Simulation summary

Calculations on chlorine on the oxygen site (Cl_O) (site 1 of 3) in BaGaTaO5 [C2/c] (sublattice concentration 1/20) with r²SCAN+D3(BJ)-ATM yield a calculated largest energy gap near the Fermi level of 4.105 eV and a calculated E_gap (HOMO-LUMO) of 0.000 eV.

Calculations on a neutral vacant iron site (Vac_Fe) in FeTi2O5 [Cmcm] (calculated in a cell of 48 atoms) with DFT-HSE06 yield a calculated largest energy gap near the Fermi level of 1.498 eV, a calculated E_gap (HOMO-LUMO) of 0.336 eV, a total spin moment per cell of 22 μB and a highest spin moment of any atom of 3.878 μB.

Calculations on La3NTe3 [C2/m] with HLE17 yield a calculated largest energy gap near the Fermi level of 1.040 eV and a calculated E_gap (HOMO-LUMO) of 1.040 eV.

Calculations on phosphorus on the nickel site (P_Ni) in CdI2-type NiO2 (sublattice concentration 1/9) with HSE06+D3(BJ) yield a calculated largest energy gap near the Fermi level of 2.237 eV and a calculated E_gap (HOMO-LUMO) of 0.000 eV.

With DFT-PBEsol, we obtain for wurtzite CdS [P6_3mc] a calculated largest energy gap near the Fermi level of 1.092 eV and a calculated E_gap (HOMO-LUMO) of 1.092 eV. In the lab, it shows a band gap of 2.42 eV.

Calculations on phosphorus on the tellurium site (P_Te) (site 2 of 2) in ordered AgGaSe0.5Te1.5 [C2] (sublattice concentration 1/12) with r²SCAN+D3(BJ)-ATM yield a calculated largest energy gap near the Fermi level of 0.819 eV and a calculated E_gap (HOMO-LUMO) of 0.000 eV.

Calculations on InSb [P3m1] with DFT-HSE06 yield a calculated largest energy gap near the Fermi level of 0.307 eV and a calculated E_gap (HOMO-LUMO) of 0.307 eV. Experimentally, InSb (zincblende, F-43m) has a band gap of 0.18 eV (298 K).

With r²SCAN+D3(BJ), we obtain for indium on the tantalum site (In_Ta) in Ba2LaTaO6 [C2/m] (sublattice concentration 1/4) a calculated largest energy gap near the Fermi level of 3.406 eV and a calculated E_gap (HOMO-LUMO) of 0.000 eV.

Calculations on GaAlBN3 [Cc] with DFT-r2SCAN yield a calculated largest energy gap near the Fermi level of 4.398 eV and a calculated E_gap (HOMO-LUMO) of 4.398 eV.

Calculations on silver on the copper site (Ag_Cu) in GeCu2O4 [C2/c] (sublattice concentration 1/8) with MN15 (remark: doubtful: a hybrid seldom loses a moment, so this one has probably kept a false state from its start) yield a calculated largest energy gap near the Fermi level of 3.599 eV, a calculated E_gap (HOMO-LUMO) of 3.599 eV, a total spin moment per cell of 0.000 μB and a highest spin moment of any atom of 0.711 μB.

With r²SCAN+rVV10, we obtain for ZnIn2Se4 [I41/amd] a calculated largest energy gap near the Fermi level of 0.807 eV and a calculated E_gap (HOMO-LUMO) of 0.807 eV. Experimentally, ZnIn2Se4 (phase not stated) has a band gap of 1.82 eV (single crystal, photoelectric measurements).

With DFT-HSE06, we obtain for Fr2RbLuF6 [Fm-3m] a calculated largest energy gap near the Fermi level of 7.686 eV and a calculated E_gap (HOMO-LUMO) of 7.686 eV.

With DD-PBE0, we obtain for antimony on the arsenic site (Sb_As) (3-fold site) in Ba2SrIn2As4 [P-1] (sublattice concentration 1/16) a calculated largest energy gap near the Fermi level of 0.595 eV and a calculated E_gap (HOMO-LUMO) of 0.595 eV.

Calculations on a neutral gallium interstitial (Ga_i) in NbGaF6 [P312] (calculated in a cell of 24 atoms) with DFT-HSE06 yield a calculated largest energy gap near the Fermi level of 2.595 eV, a calculated E_gap (HOMO-LUMO) of 0.000 eV and a total spin moment per cell of 1 μB.

Calculations on the neutral hydrogen interstitial (H_i) in Pb2Cd2SnSe5 [C2/m] (calculated in a cell of 30 atoms) with DFT-HSE06 yield a calculated largest energy gap near the Fermi level of 0.569 eV and a calculated E_gap (HOMO-LUMO) of 0.000 eV.

With SCAN, we obtain for Ir substituting for Ru in half-Heusler VRuSb [F-43m] (1 in 8) (remark: doubtful: the moment doesn't fit the electron count, so bands are partly filled on this k-mesh) a calculated largest energy gap near the Fermi level of 0.334 eV and a calculated E_gap (HOMO-LUMO) of 0.000 eV.

Calculations on sulfur on the chlorine site (S_Cl) in a sheet of ordered In0.5Al0.5Cl3 (sublattice concentration 1/24) with DFT-PBEsol (remark: doubtful) yield a calculated largest energy gap near the Fermi level of 2.661 eV.

With DFT-HSE06, we obtain for cadmium on the lithium site (Cd_Li) (site 1 of 2) in Li2MgMnF6 [R3] (sublattice concentration 1/8) a calculated largest energy gap near the Fermi level of 2.693 eV, a calculated E_gap (HOMO-LUMO) of 1.190 eV, a total spin moment per cell of 21 μB and a highest spin moment of any atom of 4.436 μB.

With DFT-r2SCAN, we obtain for Na substituting for K in Cs2KRhF6 [Fm-3m] (1 in 4) a calculated largest energy gap near the Fermi level of 2.357 eV and a calculated E_gap (HOMO-LUMO) of 2.357 eV.

With HISS, we obtain for a neutral gallium-on-aluminum antisite defect (Ga_Al) in Ga3AlNAs3 [Pmm2] (calculated in a cell of 32 atoms) a calculated largest energy gap near the Fermi level of 0.953 eV and a calculated E_gap (HOMO-LUMO) of 0.953 eV.

Calculations on ordered AlP0.25As0.75 [I-42m] with DFT-HSE06 yield a calculated largest energy gap near the Fermi level of 2.050 eV and a calculated E_gap (HOMO-LUMO) of 2.050 eV.

Calculations on hexagonal YInO3 [P6_3cm] with r²SCAN0 yield a calculated largest energy gap near the Fermi level of 4.576 eV and a calculated E_gap (HOMO-LUMO) of 4.576 eV. When it is measured, the band gap is 3.8 eV (powder, diffuse reflectance edge).

With HLE17, we obtain for NaAgCl6 [P-1] a calculated largest energy gap near the Fermi level of 2.198 eV and a calculated E_gap (HOMO-LUMO) of 0.846 eV.

Calculations on ordered In0.2Ga0.8As [I-4m2] with DFT-HSE06 yield a calculated largest energy gap near the Fermi level of 1.014 eV and a calculated E_gap (HOMO-LUMO) of 1.014 eV. In the lab, In0.2Ga0.8As (alloy, F-43m) shows a band gap of 1.13 eV (film, 300 K, direct, epitaxial single crystal on (100) GaAs, n = 1e17 to 1e18 cm-3, electroreflectance).

Calculations on niobium on the nickel site (Nb_Ni) in 2H-BaNiO3 (sublattice concentration 1/6) with r²SCAN+rVV10 yield a calculated largest energy gap near the Fermi level of 1.267 eV and a calculated E_gap (HOMO-LUMO) of 0.000 eV.

Calculations on ilmenite-type CoMnO3 with DFT-r2SCAN yield a calculated largest energy gap near the Fermi level of 0.587 eV.

Calculations on scandium on the yttrium site (Sc_Y) in β-Y2Si2O7 [C2/m] (Sc doping level: 25%) with HSEsol yield a calculated largest energy gap near the Fermi level of 6.636 eV and a calculated E_gap (HOMO-LUMO) of 6.636 eV.

Calculations on a neutral F interstitial in Hf2TiGeO8 [P2/m] (24-atom cell) with DFT-HSE06 yield a calculated largest energy gap near the Fermi level of 2.045 eV, a calculated E_gap (HOMO-LUMO) of 1.352 eV, a total spin moment per cell of 1 μB and a highest spin moment of any atom of 0.339 μB.

With DFT-HSE06, we obtain for Ge substituting for Bi in CsLiTlBi [R3m] (1 in 8) a calculated largest energy gap near the Fermi level of 0.528 eV and a calculated E_gap (HOMO-LUMO) of 0.000 eV.

Calculations on cadmium on the indium site (Cd_In) (site 2 of 3) in ZnIn3AsSe4 [P1] (sublattice concentration 1/12) with vdW-DF-cx yield a calculated largest energy gap near the Fermi level of 0.864 eV and a calculated E_gap (HOMO-LUMO) of 0.000 eV.

With vdW-DF2, we obtain for Sr2MnTe2F2 [P-4m2] a calculated largest energy gap near the Fermi level of 1.481 eV and a calculated E_gap (HOMO-LUMO) of 1.481 eV.

With DFT-HSE06, we obtain for InAl5As5Sb [Pm] a calculated largest energy gap near the Fermi level of 1.410 eV and a calculated E_gap (HOMO-LUMO) of 1.410 eV.